First-principles data

[DFT-r2SCAN] monoclinic Ti₈GaSi₂ (titanium gallium silicide) [C2/m]: nearest-neighbour bond length d(Ti–Si) = 2.58 angstrom, shortest Ti–Ti bond length = 2.65 angstrom, nearest-neighbour bond length d(Ti–Ga) = 2.69 angstrom
[r2SCAN+rVV10] C4H14CaN2O7 [P-1]: mean atomic volume = 8.9 Å^3/atom; vs observed: volume 9.30 Å³/atom (293 K, diffraction)
[r2SCAN+rVV10 shifted to the HSE06 gap] triclinic SbBO₃ [P1̄]: refractive index n at 54° from [100] (λ = 589 nm) = 1.91, index of refraction at 589 nm for light polarized 40° from the c-axis = 2.02, refractive index at 589 nm for light polarized at 35° to b = 2.09
[DFT-r2SCAN] ZnGaAl2 [P4/mmm]: orbital-resolved DOS at EF for Zn 3d (eV⁻¹ per Zn atom) = 0.016, orbital-resolved DOS at EF for Ga 4s (eV⁻¹ per Ga atom) = 0.11, orbital-resolved DOS at EF for Ga 4p (eV⁻¹ per Ga atom) = 0.27, orbital-resolved DOS at EF for Al 3p (eV⁻¹ per Al atom) = 0.25